Simulation summary

KTl2AgH4 (space group Imm2, No. 44) by WC → volume 17.9 Å³ per atom
post-perovskite CaSnO3 by B3LYP → volume 12.5 Å³ per atom; vs experiment: CaSnO3 (Pm-3m): volume 10.97 Å³/atom (diffraction)
ThCl4 (space group I4_1/a, No. 88) by PET-OMat-S (machine-learned potential) → volume 28.2 Å³ per atom; vs experiment: ThCl4 (I41/amd): volume 26.98 Å³/atom (diffraction)
Ba3SrBi2S (space group Immm, No. 71) by AM05 → volume 41.7 Å³ per atom
Ti4Cu3 (space group P6/mmm, No. 191) by r2SCAN+SOC → volume 14.4 Å³ per atom
OsGa2 (space group Fddd, No. 70) by r2SCAN → volume 14.1 Å³ per atom
Mg2SeI2 (space group P-3m1, No. 164) by r2SCAN+D3(BJ) → volume 28.1 Å³ per atom
Ga3Al3SbP2As3 (space group Cm, No. 8) by PET-OMAD-S (machine-learned potential) → volume 22.7 Å³ per atom
AlIn3Ga2Te6 (space group Cm) by PBEsol → volume 26.8 Å³ per atom
Mg2Sn3O8 (space group C2/m, No. 12) by rigid-ion Morse (force field) → volume 12.5 Å³ per atom
ordered ZnSe0.5Te0.5 (space group R3m, No. 160) by Stillinger-Weber (force field) → volume 25.6 Å³ per atom
TiPt3S3Te5 (space group Cm) by rev-vdW-DF2 → volume 23.5 Å³ per atom
Ti2VGe2 (space group P4/mbm) by r2SCAN → volume 15.3 Å³ per atom
IrRuO4 (space group P2_1/c, No. 14) by PBEsol → volume 9.5 Å³ per atom
Mg2Pb3Se3Te2 (space group Imm2, No. 44) by PBEsol → volume 27.4 Å³ per atom
Li2Ta3N5 (space group C2/m, No. 12) by PET-MAD-S 1.6 (machine-learned potential) → volume 9.9 Å³ per atom
Fe2CoNi (space group R3m) by PBEsol → volume 10.8 Å³ per atom
Nb3ZnMgIn (space group I4/mmm, No. 139) by PET-OMat-S (machine-learned potential) → volume 18.2 Å³ per atom
MgCd3Ta2Pd18 (space group I4mm) by MACE-MPA-0 (machine-learned potential) → volume 16.1 Å³ per atom
CaRhSb2 (space group P4/nmm, No. 129) by PET-OMAD-S (machine-learned potential) → volume 23.1 Å³ per atom
PbO2 (space group I4/m, No. 87) by PBEsol → volume 17.6 Å³ per atom; vs experiment: PbO2 (P42/mnm): volume 13.88 Å³/atom (diffraction)
MnBiS2 (space group C2/m, No. 12) by HSE06 (remark: doubtful) → volume 22.6 Å³ per atom
ordered MgS0.2Te0.8 (space group I-4m2, No. 119) by PBEsol → volume 30.8 Å³ per atom
ordered Zr0.6Ti0.4N (space group Immm, No. 71) by r2SCAN+D3(BJ)+SOC → volume 11.0 Å³ per atom